Computed values

PdSeS (space group P2$_{1}$/c), neutral palladium vacancy (site 1 of 2), 24-atom cell, μ$_{i}$ = μ$_{i}$(pure element) / rev-vdW-DF2 / E$_{form}$ 1.37 eV
Ti2Pt2GeSi (space group P-4m2), Cu substituting for Pt, 1 in 16 / r2SCAN meta-GGA / lattice parameter a 4.167 Å / unit cell dimension c 5.900 Å / mean distance between the dopant and its 8 nearest neighbours 2.503 Å / relative change in volume per atom -0.563 %
Zr$_{2}$AlN MAX phase(10$\bar{1}$0) slab, 11.2 Å thick / DFT (PBEsol) / DOS near E$_{F}$ (about ±0.2 eV) 0.654 states/eV per atom
Li$_{6}$VBr$_{8}$ (space group I4/mmm), sulfur substituting for bromine (6-fold site), 1 out of 16 / DFT-LDA / total magnetization of the cell 5 Bohr magnetons / highest spin moment of any atom 2.142 Bohr magnetons
GaBP$_{2}$ (space group P$\bar{4}$m2), iron substituting for gallium, 1 out of 8 / rSCAN (remark: doubtful: it includes the strain energy of another functional's geometry) / substitutional energy 0.79 eV
beta-NaFeO2-type magnesium silicon nitride(100) slab, 8.0 Å thick / DFT (PBE) / VBM depth below vacuum 4.78 eV
wurtzite magnesium telluride(10$\bar{1}$0) slab (space group P6$_{3}$mc), 12.0 Å thick / HSE06@PBE / theoretical band gap 3.19 eV [experiment: bulk MgTe (β, wurtzite, P63mc): band gap = 3.49 eV (direct)]
magnesium aluminum hydride (space group P$\bar{3}$m1), isolated sheet, 3-layer slab / r2SCAN meta-GGA / theoretical min. direct gap 5.508 eV
sodium bismuth sulfide(11$\bar{2}$0) slab (space group R$\bar{3}$m), 6.1 Å thick / HSE06 hybrid DFT / theoretical min. direct gap 1.009 eV [experiment: NaBiS2 (alloy, Fm-3m): band gap = 1.4 eV (nanostructure, optical absorption)]
SnCSi$_{6}$(11$\bar{2}$0) slab (space group R3m), 11.2 Å thick / PET-OMat-S (machine-learned potential) / surface energy σ 0.93 J m-2
ordered Al$_{0.25}$Ga$_{0.75}$P$_{0.5}$As$_{0.5}$ (space group Fmm2) / DFT (PBE) / average distance between Ga and its 4 nearest neighbours 2.437 Å
L10 PtZn(110) slab (space group P4/mmm), 14.2 Å thick / DFT (PBE) / work function 4.68 eV
KCrS2 (space group R-3m) / DFT (PBEsol) / theoretical band gap 0.94 eV
ordered Ge$_{0.125}$Si$_{0.875}$ (space group R3m) / DFT (PBEsol) / lattice parameter a 3.865 Å / unit cell dimension c 37.78 Å
Mo (space group Im-3m) / DFT (PBE) / V/N 15.8 Å³/atom [experiment: volume = 15.57 Å³/atom (diffraction)]
ordered Hf$_{0.5}$Zr$_{3.5}$C$_{3}$N (space group C2/m) / r2SCAN+rVV10 / DOS near E$_{F}$ (about ±0.4 eV) 0.175 states/eV per atom
nantokite (cuprous chloride), (110)-oriented surface, 7.5 Å thick / DFT-LDA (remark: doubtful: it includes the strain energy of another functional's geometry) / surface energy σ 0.19 J m-2
molybdenum phosphide (space group P3m1), selenium substituting for phosphorus, 1 out of 18 / DFT (PBEsol) / substitutional energy 1.44 eV
HfZrSnS$_{6}$ (space group P3m1), neutral tin self-interstitial, 36-atom cell, μ$_{i}$ = μ$_{i}$(pure element) / vdW-DF-cx (remark: doubtful: it includes the strain energy of another functional's geometry) / E$_{form}$ 1.00 eV
thorium oxyselenide (space group P4/nmm), neutral interstitial hydrogen, supercell of 24 atoms / r2SCAN meta-GGA / maximum change in position of a host atom 0.048 Å
CuAg$_{2}$TeS$_{3}$Cl (space group Cm) / DFT (PBE) / mixing enthalpy with respect to R3m Cu$_{3}$TeS$_{3}$Cl and R3m Ag$_{3}$TeS$_{3}$Cl -2.124 meV/atom
rock salt lead(II) selenide(001) slab (space group Fm$\bar{3}$m), 12.4 Å thick / PET-MAD-S 1.6 (machine-learned potential) / surface energy σ 0.19 J m-2
K$_{4}$ZnP$_{2}$ (space group R$\bar{3}$m) / DFT (PBEsol) / lattice parameter a 5.577 Å / unit cell dimension c 25.91 Å / volumetric mass density 2.025 g/cm^3 / average nearest-neighbor distance ⟨d$_{NN}$⟩ 2.809 Å / minimum nearest-neighbour distance 2.195 Å [experiment: a = 5.664, c = 26.101 Å (diffraction)]
WC-type niobium mononitride, bismuth substituting for niobium, with 25% bismuth / DFT (PBE) / DOS near E$_{F}$ (about ±0.4 eV) 0.378 states/eV per atom